Computed values

Crystal; Space group; Case; Functional; Remark; Volume [Å^3/atom]; expt.
ScCr4C4; I4/m; at 2 GPa; SevenNet-0 (machine-learned potential); -; 10.0; -
Al2MoO6; P-31m; -; r²SCAN; -; 9.3; -
Cu2ZnSiSSe3; Cc; -; HSE; -; 20.6; -
CeNi; Pm-3m; -; optB86b-vdW; -; 19.3; -
bismuth niobate; C2/c; -1.5% (010) biaxial strain; GGA-PBEsol; -; 12.8; unstrained BiNbO4 (P-1): volume 13.55 Å³/atom (diffraction)
Cd5HgS5Te; P3m1; at 4 GPa; r²SCAN; -; 25.4; -
La2Pd2Tl; P4/mbm; -; MACE-MPA-0 (machine-learned potential); -; 25.5; -
CdHg3Zn4Se8; P3m1; +1.6% (10-10) biaxial strain; Stillinger-Weber (force field); -; 25.7; -
TiCo3Ni2; Amm2; -; r²SCAN; doubtful; 11.4; -
FeGe2; P42/mnm; -; rSCAN; -; 16.3; -
1T-hafnium diselenide; P-3m1; -; r2SCAN+D3(BJ); -; 25.1; -
SiGe; P-6m2; +1.5% (10-10) biaxial strain; Tersoff (force field); -; 21.7; -